Computed values

Formula & Symmetry & Theory & Volume [A^3/atom] & experiment \\
\hline
BiGaSb₂O₈ & C2/c & r2SCAN & 12 & - \\
K3NaMo2O8 & P-3m1 & r2SCAN+rVV10 & 16 & K3NaMo2O8 (C2/c): volume = 17.14 Å³/atom (290 K, diffraction) \\
In4GaN5 & Cmc21 & r2SCAN+rVV10 & 15 & - \\
Dy3NiAl3Si2 & P-62m & r2SCAN+rVV10 & 18 & - \\
Ca4SnTe5 & C2/m & r2SCAN+rVV10 & 32 & - \\
TlIn₃Te₄ & I422 & r2SCAN & 34 & - \\
Pb₂CdGeTe₄ & R3̄m & r2SCAN+rVV10 & 30 & - \\
NaSc₂ZrO₂N₂ & P6₃/mmc & r2SCAN+rVV10 & 12 & - \\
BaMn₃O₄ & Pmmm & r2SCAN+U & 13 & - \\
Ti₂InB₂ & P6̄m2 & r2SCAN & 13 & - \\
orthorhombic Co₂Si & - & r2SCAN & 10 & volume = 10.89 Å³/atom (diffraction) \\
TiTaReOs & F4̄3m & HSE06 & 15 & - \\
MnCrNbO6 & P42nm & r2SCAN+U & 10 & - \\
BeScAlTiO₆ & Pna2₁ & r2SCAN & 10 & - \\
FeGa₂Al & P4₂/mnm & r2SCAN & 15 & - \\
SrPt₂Ge₂ & I4/mmm & r2SCAN & 20 & - \\